Computed values

CuBr (cuprous bromide) (P63mc), at the lattice parameters of CuCl | PBE | average nearest-neighbor distance: 2.340 Å | average Br-site bond length (4 nearest neighbors): 2.351 Å
CdZn5S6 (P3m1) | PBEsol | length of lattice vector a: 3.829 Å | c: 18.93 Å | crystallographic density D_x: 4.363 g/cm3 | average nearest-neighbor distance: 2.330 Å
ordered Mg0.25Cd0.75Se (Amm2) | WC | electron effective mass m*: 0.09 mₑ
MgGeO2 (P4mm), at 6 GPa | rev-vdW-DF2 | V/N: 12.7 Å^3/atom
MgCdGeSiO6 (R3), -3% biaxial strain in the (0001) plane | mBJ | electron effective mass m*: 0.41 mₑ
Al3CoCu3 (R3m), under biaxial strain of +2.4% in the (0001) plane | LDA | average DOS within approximately ±0.2 eV of the Fermi level: 0.519 states/eV per atom | spin polarization around the Fermi energy: -11.57 % | largest local spin magnetic moment μ_spin: 0.478 Bohr magnetons
GeSiW (I4mm), at 3 GPa | PBEsol+SOC | theoretical energy band gap: 0.00 eV
Al2CdSe2Te2 (C2), under biaxial strain of +3% in the (001) plane | PBEsol | V/N: 29.7 Å^3/atom
rock-salt TiN (Fm-3m) | r2SCAN | bulk modulus B: 296 GPa; vs experimental value: bulk modulus = 292 GPa
AsBInSb (R3m) | PET-OMat-S (machine-learned potential) | elastic stiffness constant C11: 115.3 GPa | elastic stiffness constant C12: 37.58 GPa | elastic stiffness constant C13: 31.71 GPa | elastic stiffness constant C33: 17.78 GPa | elastic stiffness constant C44: -14.34 GPa
SiC (carborundum) (P3m1) | RPBE | electron effective mass m*: 0.35 mₑ; vs experimental value: SiC (α, wurtzite, P63mc): electron mass = 0.6 m_e
NaSbF6 (Fm-3m) | PBEsol (remark: without LO-TO splitting) | top zone-centre optical mode: 649 cm^-1
germanium-I | PBEsol+D3(BJ) | Hill-averaged shear modulus G_H: 50.10 GPa | E_Hill: 122.0 GPa | elastic stiffness constant C11: 120.4 GPa | elastic stiffness constant C12: 47.70 GPa | elastic stiffness constant C44: 62.12 GPa; vs experimental value: shear modulus = 53 GPa, Young's modulus = 130.3 GPa (cubic, 298 K), C11 = 129 GPa (cubic, single crystal, 298 K), C12 = 48 GPa (single crystal, 300 K), C44 = 67.1 GPa (diamond structure)
Mo2S3Se (P3m1) | rev-vdW-DF2 | E_form: -0.94 eV per atom
CdI8Na6 (Fm-3m) | PET-OMAD-S (machine-learned potential) | speed of sound (longitudinal, polycrystalline): 2.485 km s⁻¹ | shear sound speed (polycrystalline): 1.518 km s⁻¹ | θ_D from the mean sound velocity: 152.9 K
CaCrF4 (I4/mcm), ferromagnetically ordered | HSE06 | magnetic moment: 0.67 μB per atom
BCd3N3 (P4/mmm), [100] axis strained uniaxially by -1% | PBEsol | c: 8.502 Å | crystallographic density D_x: 7.050 g/cm3 | average nearest-neighbor distance: 1.890 Å | shortest B–X distance (X in the first shell): 1.356 Å | d_max from B to its first coordination shell: 1.356 Å | average transverse strain: 0.319 %
AlCa2O6V (Fm-3m), at 6 GPa | r2SCAN (remark: doubtful) | hole conductivity effective mass (directional harmonic mean): 1.048 mₑ
GaBNAs (P-6m2) | LDA | hole conductivity effective mass (directional harmonic mean): 0.182 mₑ
RuCo4Cu (C2/m) | MACE-MPA-0 (machine-learned potential) | E_form: 0.16 eV per atom
AsMn2Na2P (P4mm), ferromagnetically ordered | PBEsol | average DOS within approximately ±0.4 eV of the Fermi level: 0.593 states/eV per atom | spin polarization around the Fermi energy: -19.11 % | largest local spin magnetic moment μ_spin: 1.569 Bohr magnetons
SrCeO3 (strontium cerium oxide) (P3m1) | PBE | theoretical E_g^dir: 1.879 eV
ordered NbAs0.25P0.75 (Pmm2) | PBEsol | average DOS within approximately ±0.4 eV of the Fermi level: 0.255 states/eV per atom
Sn3SiGe2 (Imm2), -1% biaxial strain in the (001) plane | PBEsol | length of lattice vector a: 4.224 Å | lattice parameter b: 4.249 Å | c: 18.47 Å | crystallographic density D_x: 5.303 g/cm3 | average nearest-neighbor distance: 2.577 Å | shortest Si–X distance (X in the first shell): 2.483 Å
AgCu2Pt (P2/m), +2% (001) biaxial strain, out-of-plane dimension fixed | PBE | average DOS within approximately ±0.2 eV of the Fermi level: 0.336 states/eV per atom | Fermi-surface average of v_F: 7.480 10⁵ m/s
NbO8W3 (C222) | r2SCAN (remark: doubtful: it includes the strain energy of another functional's geometry) | E_form: -2.12 eV per atom
CaIrO3 (calcium iridate) (Cmcm), under biaxial strain of +0.5% in the (001) plane | RPBE | magnetic moment: 0.10 μB per atom; vs experimental value: unstrained CaIrO3 (Cmcm): saturation moment per atom = 0.008 μB (polycrystal, 5 K, SQUID magnetometry)
Al6Co2CuNiPt2 (Pmm2), [001] axis strained uniaxially by +2.4% | PBEsol | V/N: 12.8 Å^3/atom
ZrSeTe (P-6m2), on the lattice of MoSeTe | rev-vdW-DF2 | average nearest-neighbor distance: 2.773 Å | average Zr-site bond length (6 nearest neighbors): 2.773 Å
CaGa4O7 (C2/c), -2% uniaxial strain along [001] | PBE | d_max from Ga to its first coordination shell: 1.910 Å | average transverse strain: 0.577 %
B3 zinc(II) oxide, +1.8% [001]/[110] shear strain | PBEsol | theoretical energy band gap: 0.57 eV; vs experimental value: unstrained ZnO (zinc blende, F-43m): band gap = 3.27 eV
wurtzite zinc(II) selenide | PBE+D3(BJ) | theoretical E_g^dir: 1.364 eV; vs experimental value: band gap = 2.8 eV (wurtzite, 0 K, direct)